Pb2HfTiO6 [Imm2]
functional: MS2
remark: doubtful: it includes the strain energy of another functional's geometry
formation energy per atom: -2.4 eV per atom

MgHgSe2 [R3m]
functional: SevenNet-l3i5 (machine-learned potential)
remark: without LO-TO splitting
top zone-centre optical mode: 252 1/cm

hexagonal Al3NbHfC4 [P-6m2, hexagonal]
functional: PET-OMat-S (machine-learned potential)
polycrystalline shear modulus in the Voigt-Reuss-Hill approximation: 140.9 GPa
Young's modulus E in the Hill approximation: 340.9 GPa
C11: 394.1 GPa
C12: 127.3 GPa
C13: 101.3 GPa
C33: 325.6 GPa

rocksalt LiCl, ε_biax = -1% in the (001) plane
functional: r2SCAN meta-GGA
wavenumber of the lowest-lying optical phonon at the Brillouin zone centre (negative if imaginary): 171.5 1/cm
ε_∞ (isotropic average): 2.843
directionally averaged long-wavelength refractive index: 1.686
optical anisotropy Δn (n_e − n_o): 0.003
experimental value: unstrained LiCl (Fm-3m): electronic permittivity 2.68, refractive index 1.646 (extrapolated to infinite wavelength)

MoSSe, sheet
functional: DFT-LDA
E_vac − E_CBM: 4.0 eV

NbP [I41md], +0.75% biaxial strain in the (110) plane
functional: r2SCAN meta-GGA
theoretical band gap E_g: 0.0 eV
experimental value: unstrained NbP (non-centrosymmetric tetragonal, I41md): band gap 0 eV (metallic, no gap)

CoSO4 [Cmcm], +2.4% biaxial strain in the (100) plane
functional: GGA-PBE
mean atomic volume: 12 Å3/atom
experimental value: unstrained CoSO4 (Pnma): volume 11.45 Å³/atom (diffraction)

ε-FeSi-type NiSi, +1% uniaxial strain parallel to [001]
functional: PET-OMat-S (machine-learned potential)
mean atomic volume: 11 Å3/atom
experimental value: unstrained NiSi (Pnma): volume 12.09 Å³/atom (diffraction)

YZnGaO4 [R3m]
functional: SevenNet-0 (machine-learned potential)
formation energy per atom: -2.4 eV per atom

orthorhombic NiScSi [Pnma, orthorhombic]
functional: GGA-PBE
mean atomic volume: 15 Å3/atom
experimental value: volume 14.81 Å³/atom (diffraction)

rhombohedral ZnPb6Se7 [R-3m, rhombohedral]
functional: GFN1-xTB (tight binding)
C44: 12.77 GPa

SrHg2As2 [P-3m1]
functional: GGA-PBEsol
electronic DOS in a window of about ±0.2 eV centered on the Fermi energy: 0.076 states/eV per atom